Formula & Symmetry & System & Theory & Remark & Atomic volume [A^3/atom] & observed \\
\hline
Ca2 Hf3 O8 & C2/m & - & r2SCAN & - & 14 & - \\
C2 Nb1 Ti3 & Pm & - & HSEsol & - & 13 & - \\
Al1 As1 Ga3 Sb3 & Pmm2 & - & HSE06 & - & 27 & - \\
Al2 Nb1 Ti1 & Pmn2$_{1}$ & - & HSE12s & - & 16 & - \\
La4GePTe2 & P2/m & - & r2SCAN & - & 32 & - \\
Cl1 S1 Sc1 & P$\bar{6}$m2 & - & optPBE-vdW & - & 27 & - \\
In2 Li1 Rh1 & Fm$\bar{3}$m & - & PBEsol & - & 17 & - \\
Cs2 Li4 P1 Sb1 & Pmm2 & - & HSE06 & - & 28 & - \\
Hf2 O6 Ti1 & P$\bar{3}$1m & - & r2SCAN+rVV10 & - & 11 & - \\
chalcopyrite CdSnAs$_{2}$ & - & under biaxial strain of -0.5% in the (100) plane & PBEsol & - & 28 & - \\
Hf2InB2 & Cmmm & - & PET-MAD-S 1.6 (machine-learned potential) & doubtful: it relaxed to a cell whose proportions differ from the given one's by over 8% & 15 & - \\
Hf2PdAg & Fm-3m & - & r2SCAN+rVV10 & - & 19 & - \\
Ir1 Mn3 Rh2 Sn3 Ti3 & Imm2 & - & PET-OMat-S (machine-learned potential) & - & 15 & - \\
Ca3 O4 Zn1 & I4/mmm & - & rigid-ion Morse (force field) & - & 13 & - \\
Ruddlesden-Popper Sr$_{2}$TiO$_{4}$ & I4/mmm & - & PBEsol & - & 13 & volume = 13.58 Å³/atom (diffraction) \\
ordered ZnS$_{0.5}$Se$_{0.5}$ & P3m1 & ε_[0001] = +2.25%, uniaxial & r2SCAN & - & 21 & - \\
Al2 B1 P3 & P3m1 & under biaxial strain of -1% in the (0001) plane & vdW-DF-cx & - & 17 & - \\
Co1 Pt3 & R$\bar{3}$m & - & HSE06 & - & 15 & Co1 Pt3 (Pm-3m): volume = 14.06 Å³/atom (diffraction) \\
Ta1 Ti2 & Cmcm & - & r2SCAN+SOC & - & 18 & - \\
Ca2 Ir1 N2 Pt1 & Pmmm & - & r2SCAN & - & 17 & - \\
InAl2P3 & Imm2 & at 3 GPa & PBEsol & - & 21 & - \\
N1 Ti1 & P$\bar{6}$2m & - & r2SCAN & - & 10 & N1 Ti1 (Fm-3m): volume = 9.51 Å³/atom (diffraction) \\
Al1 Nb2 Ru6 Ti3 & C2/m & - & PBEsol & - & 14 & - \\
Ba1 Pt1 Zn1 & P6$_{3}$/mmc & ε_[11$\bar{2}$0] = +1%, uniaxial & PET-OMat-S (machine-learned potential) & - & 27 & - \\
Ba1 Bi1 F1 Mg1 & P4/nmm & under biaxial strain of +1% in the (001) plane & r2SCAN+D3(BJ) & - & 27 & - \\
Ac1 Na1 Se2 Sr2 Te2 & P2/m & ε_[010] = +3%, uniaxial & PBEsol & - & 33 & - \\
La1 Pt2 Y1 & Amm2 & - & MS-B86bl & - & 24 & - \\
Bi1 O12 Y6 & R$\bar{3}$ & ε_[0001] = -2.4%, uniaxial & HISS & - & 14 & - \\
La6 O1 S1 Te4 & C2/m & at 4 GPa & r2SCAN & - & 28 & - \\
Cd1 Hg5 S2 Te4 & P3m1 & - & MACE-MPA-0 (machine-learned potential) & - & 34 & - \\
wurtzite CdTe & - & - & Stillinger-Weber (force field) & - & 34 & CdTe (F-43m): volume = 34.01 Å³/atom (diffraction) \\
Al2 Cu3 Ni1 & Cmmm & - & LDA & - & 12 & - \\